Sn₅MgO₆ in P4mm, No. 99, under biaxial strain of +0.8% in the (001) plane by PET-OMat-S+D3(BJ) (machine-learned potential) -> energy difference ΔE with respect to the unstrained lattice 1.083 meV per atom, mean in-plane stress (negative in compression) 1.260 GPa
2H-aluminium nitride, applied [0001]–[11̄00] shear of +1.2% by PW91 -> theoretical band gap 4.07 eV; vs measured: unstrained AlN (2H, P63mc): band gap 6.2 eV (300 K)
zinc-blende indium(III) phosphide in F4̄3m, No. 216, under biaxial strain of +0.5% in the (001) plane by PBE+D3 -> energy difference ΔE with respect to the unstrained lattice 0.334 meV per atom, mean in-plane stress (negative in compression) 0.404 GPa
molybdenum sulfoselenide in P6̄m2, No. 187 by PET-MAD-S 1.6+D3(BJ) (machine-learned potential) -> lowest zone-center optical phonon frequency (negative if imaginary) 13.69 cm^-1
BaSrZrTiO6 in Pmm2, +4.5% biaxial strain in the (001) plane by DFT (r2SCAN) -> perpendicular strain ε⊥ along the (001) normal -2.990 %
Cd₃GaC in Pm3̄m, No. 221 by PET-OMat-S (machine-learned potential) -> ΔHf 0.71 eV atom⁻¹
copper monoselenide in P6₃mc, No. 186 by DFT (PBEsol) (remark: doubtful) -> D_calc 6.017 g cm⁻³; vs measured: CuSe (klockmannite, P63/mmc): density 6.121 g/cm³
rock-salt AgBr in Fm-3m, +0.5% biaxial strain in the (111) plane by PW91 -> effective mass of electrons 0.20 m0; vs measured: unstrained AgBr (Fm-3m): electron mass 0.2818 m_e (cyclotron resonance)
layered alpha-lithium metaaluminate, +2.4% biaxial strain parallel to (0001), zero out-of-plane strain by DFT (PBEsol) -> average nearest-neighbour interatomic distance 1.991 Å, shortest center-to-vertex distance in the Li coordination polyhedron 2.140 Å, longest center-to-vertex distance in the Li coordination polyhedron 2.140 Å
chromium disulfide in P3̄m1, No. 164 by DFT (LDA) (remark: doubtful: it includes the strain energy of another functional's geometry) -> ΔHf -0.64 eV atom⁻¹
W₂Nb₂Se₇Te in Pm, No. 6 by HSE03 -> theoretical band gap 0.00 eV
FeAl in Pm-3m, -2% biaxial strain in the (110) plane by MEAM (force field) -> energy difference ΔE with respect to the unstrained lattice 7.646 meV per atom, mean in-plane stress (negative in compression) -5.140 GPa
NaIO2F2 in Cmcm by LAK (remark: doubtful: it includes the strain energy of another functional's geometry) -> ΔHf -1.66 eV atom⁻¹; vs measured: formation enthalpy -848.7 kJ/mol (298 K, solution calorimetry)
ZnIn₂P₂Cl₂ in R3m, No. 160 by rVV10 -> D_calc 3.831 g cm⁻³, average nearest-neighbour interatomic distance 2.604 Å, a 4.210 Å, c-axis lattice parameter 72.48 Å, d_avg (Cl site to first-shell neighbours) 2.880 Å
La₂Lu₂N₃F₃ in Pm, No. 6, under biaxial strain of +2% in the (001) plane by DFT (PBEsol) -> effective mass of electrons 0.72 m0
ScGaO3 in R32 by DFT (PBE) -> effective mass of electrons 0.43 m0
4H-SiC in P63mc, started as P63mc by DFT (PBEsol) -> relative total energy (Cm phase taken as zero) -268.7 meV per atom
CaFeH3 in Pm-3m by DFT (PBE) -> atomic volume 8.8 Å3/atom
Pb₂HfRuO₆ in Fm3̄m, No. 225, +0.75% uniaxial strain parallel to [110] by DFT (PBEsol) -> density of electronic states g(E) within roughly 0.2 eV on either side of the Fermi level 0.303 states/eV per atom, DOS spin polarization near EF -77.43 %, maximum atom-resolved spin moment 1.358 Bohr magnetons, energy difference ΔE with respect to the unstrained lattice 0.380 meV per atom, uniaxial stress (+ tensile, − compressive) 1.407 GPa
Ag₅CuSn₂ in Pmm2, No. 25, under biaxial strain of -2% in the (100) plane by DFT (PBE) -> atomic volume 18.4 Å3/atom
ZrCd in P4/nmm, No. 129 by WC -> density of electronic states g(E) within roughly 0.2 eV on either side of the Fermi level 0.729 states/eV per atom, average Fermi velocity 4.020 10⁵ m/s
Fe₃Co₅ in Pmm2, No. 25 by EAM (force field) -> atomic volume 11.3 Å3/atom
MgAu₄S₆ in R3̄m, No. 166 by DFT (LDA) -> atomic volume 24.2 Å3/atom
hcp niobium metal in P6₃/mmc, No. 194 by DFT (LDA) -> atomic volume 17.6 Å3/atom; vs measured: Nb (Im-3m): volume 18.07 Å³/atom (diffraction)
HfTa2C3 in P-3m1, -3.6% biaxial strain in the (0001) plane by DFT (PBE) -> a 3.090 Å, c-axis lattice parameter 8.048 Å, D_calc 14.39 g cm⁻³, average nearest-neighbour interatomic distance 2.219 Å, shortest center-to-vertex distance in the Hf coordination polyhedron 2.273 Å, longest center-to-vertex distance in the Hf coordination polyhedron 2.273 Å
Sn₃SO₆, sheet by DFT (PBEsol) -> reciprocal of the direction-averaged inverse hole effective mass 1.033 m0
HgZnSbI in P3m1, No. 156 by PBE+D3(BJ) -> ΔHf -0.18 eV atom⁻¹
In₄AsSb₃ in P4̄m2, No. 115 by PBE+D3(BJ) -> atomic volume 33.7 Å3/atom
SiGe₃ in P4̄m2, No. 115, under biaxial strain of +1.2% in the (001) plane by GFN1-xTB (tight binding) (remark: without LO-TO splitting) -> highest phonon wavenumber at q = 0 (without LO–TO splitting) 311 cm^-1
BiSb3Se2Te4 in Cm, -0.8% biaxial strain in the (001) plane by DFT (PBEsol) -> longest center-to-vertex distance in the Se coordination polyhedron 3.088 Å, perpendicular strain ε⊥ along the (001) normal 0.663 %
InBiPI, sheet by hybrid DFT (HSE06) (remark: doubtful: the gap is so narrow that the bands may be crossed or inverted) -> theoretical direct gap Eg,dir 0.056 eV
Y₂Lu₅GaN₈ in P4/mmm, No. 123 by PET-OMat-S (machine-learned potential) -> Voigt–Reuss–Hill shear modulus 123.5 GPa, E_Hill 295.6 GPa, elastic modulus C11 323.7 GPa, elastic modulus C12 73.84 GPa, elastic modulus C13 84.57 GPa, elastic modulus C33 330.4 GPa